First-principles data

Formula  Space group  Functional  Atomic volume [Å³ per atom]  observed
Ca2Pt4Ga3Bi  P-4m2, no. 115  r²SCAN  19.9  -
ScIr2Ga3  Cmcm, no. 63  r²SCAN  16.5  -
CuAl5Te8  C2, no. 5  r²SCAN+rVV10  30.1  -
MgCu2Ga3  Immm  r²SCAN  15.5  -
NaBaCrH6  F-43m, no. 216  r²SCAN  13.2  -
MnGeSe3  R-3, no. 148  r²SCAN+rVV10  22.8  -
HfMnRhPt  I-4m2, no. 119  r²SCAN  16.2  -
potassium diuranate  Imma, no. 74  r²SCAN  17.0  K2U2O7 (P21): volume 15.93 Å³/atom (diffraction)
Ca3Ir2Ga4  C2/m  r²SCAN  20.8  -
UPb  I41/amd, no. 141  r²SCAN  29.4  volume 27.57 Å³/atom (diffraction)
Ba7In2P2  Cmmm, no. 65  r²SCAN  42.3  -
Li2AcInO4  I-42m, no. 121  r²SCAN  13.2  -
PuCuAsO  P4/nmm  r²SCAN  16.0  -
CoS  P4/m  r²SCAN  22.6  CoS (P63/mmc): volume 12.66 Å³/atom (diffraction)
LiBaTaS4  P21/m, no. 11  r²SCAN+rVV10  25.6  -
HfZrCu6  R-3, no. 148  r²SCAN  14.2  -